Computed values

## RbTlPb₂Cl₆ in R3, no. 146
GGA-PBEsol results
harmonic average of the effective mass of holes over crystal directions: 0.441 m₀
modulus of rigidity (Hill average): 5.62 GPa
VRH-averaged elastic modulus E: 15.52 GPa
C11: 34.53 GPa
C12: 23.48 GPa

## Ti₃Mo₅ in Amm2, no. 38
PET-OMat-S (machine-learned potential) results
modulus of rigidity (Hill average): 39.27 GPa
VRH-averaged elastic modulus E: 109.8 GPa
ν_VRH: 0.399
longitudinal sound speed in the polycrystalline material: 5.356 km s⁻¹
v_t (polycrystal): 2.199 km s⁻¹
θ_D from elastic constants: 294.5 K

## Zr3Ti3Al2Si in P-62m
HISS results
theoretical band gap: 0.00 eV

## BaCdMgTe₃ in Cmcm, no. 63
r2SCAN+D3(BJ)-ATM results
theoretical direct band gap: 1.373 eV

## Zr3Ti3Ge2P in P-62m
vdW-DF3-opt2 results
cell volume per atom: 17.3 Å³/atom

## CdAu₂Sn in Fm3̄m, no. 225
PET-OMat-S (machine-learned potential) results
cell volume per atom: 21.3 Å³/atom

## Ta2W3Mo2 in R-3m
BEEF-vdW results
electronic density of states near the Fermi level (within about 0.2 eV): 0.414 states/eV per atom

## purple plague (AuAl2) in Fm-3m, -1% biaxial strain in the (111) plane
r2SCAN-L results
cell volume per atom: 18.0 Å³/atom
experimental value: unstrained AuAl2 (Fm-3m): volume 18.00 Å³/atom (diffraction)

## GeAsSe in Pnna, +1.5% biaxial strain in the (001) plane
PET-MAD-S 1.6+D3(BJ) (machine-learned potential) results
cell volume per atom: 26.0 Å³/atom
experimental value: unstrained GeAsSe (Pnna): volume 24.94 Å³/atom (diffraction)

## SbAlO2S in P4mm
BLYP results
ΔH_f: -1.69 eV/atom

## La₃YPSbBi₂ in Pm, no. 6
r2SCAN+D3(BJ) results
cell volume per atom: 32.3 Å³/atom

## CdHg₂Zn₂O₅ in R3m, no. 160
LDA results
remark: doubtful: it includes the strain energy of another functional's geometry
ΔH_f: -0.99 eV/atom

## Mo₂W₅ in R3̄m, no. 166, in the Ta₂W₅ lattice
LDA results
theoretical band gap: 0.00 eV

## BaGaGeF in P4/nmm, no. 129
GGA-PBEsol results
electronic density of states near the Fermi level (within about 0.2 eV): 0.097 states/eV per atom

## TiHf₂Nb₃C₃ in R3, no. 146, in the TiTa₂Nb₃C₃ lattice
HSE12 results
electronic density of states near the Fermi level (within about 0.2 eV): 0.646 states/eV per atom

## ReSSe in F4̄3m, no. 216
vdW-DF3-opt1 results
harmonic average of the effective mass of holes over crystal directions: 0.533 m₀

## NbV2 in Fd-3m
SevenNet-l3i5 (machine-learned potential) results
cell volume per atom: 15.4 Å³/atom

## ordered AlP₀.₇₅Sb₀.₂₅ in Amm2, no. 38
optPBE-vdW results
min. optical phonon freq. at Γ (imag. as negative): 63.96 cm-1

## Co₂C in Pnnm, no. 58
r²SCAN results
cell volume per atom: 8.9 Å³/atom
experimental value: volume 9.38 Å³/atom (diffraction)

## CdPd₂Cu in Fm3̄m, no. 225, in the ZnPd₂Cu lattice
GGA-PBEsol results
remark: without LO-TO splitting
highest phonon wavenumber at q = 0 (without LO–TO splitting): 250 cm-1

## InYO₂ in R3̄m, no. 166
LDA results
remark: without LO-TO splitting
highest phonon wavenumber at q = 0 (without LO–TO splitting): 583 cm-1

## KBa₂TaO₅ in Immm, no. 71
DD-RSH-CAM results
theoretical band gap: 6.18 eV

## MgO in Fm3̄m, no. 225
r²SCAN results
longitudinal sound speed in the polycrystalline material: 9.912 km s⁻¹
v_t (polycrystal): 6.187 km s⁻¹
θ_D from elastic constants: 967.5 K
experimental value: longitudinal speed of sound 9.71 km/s (rock salt, polycrystal), transverse speed of sound 6.014 km/s (rock salt, 300 K, Hill average of single-crystal constants, ultrasonic pulse), Debye temperature 946 K (limit as T approaches 0 K)

## Pt₂RhAl in P4/mmm, no. 123
MACE-MPA-0 (machine-learned potential) results
compression modulus: 225 GPa

## CsKBr2 in R-3m
GGA-PBEsol results
max. Γ phonon freq. (computed cell): 116.0 cm-1

## NbO in Pm-3m, at 2.5 GPa
HSE results
electronic density of states near the Fermi level (within about 0.2 eV): 0.254 states/eV per atom

## KBa₂AsO₅ in Immm, no. 71
r²SCAN results
direction-averaged optical dielectric constant: 3.763
static refractive index n(0) averaged over directions: 1.940

## Sn₂Ge₇Si₃ in P3m1, no. 156
PET-OMat-S (machine-learned potential) results
C44: 32.47 GPa
ν_VRH: 0.229
empirical Vickers hardness estimate: 5.546 GPa
longitudinal sound speed in the polycrystalline material: 4.759 km s⁻¹
v_t (polycrystal): 2.822 km s⁻¹
θ_D from elastic constants: 318.6 K

## LuSbCl6 in C2
HSE06+D3 results
average Cl-site bond length (2 nearest neighbors): 2.628 Å

## SnGe₃S₂Se₂ in R3m, no. 160
SG4 results
cell volume per atom: 21.2 Å³/atom

## ScPd₂Au in P4/mmm, no. 123
rVV10 results
cell volume per atom: 17.0 Å³/atom

## ZrVAg in P4/nmm, no. 129
HISS+SOC results
electronic density of states near the Fermi level (within about 0.2 eV): 0.666 states/eV per atom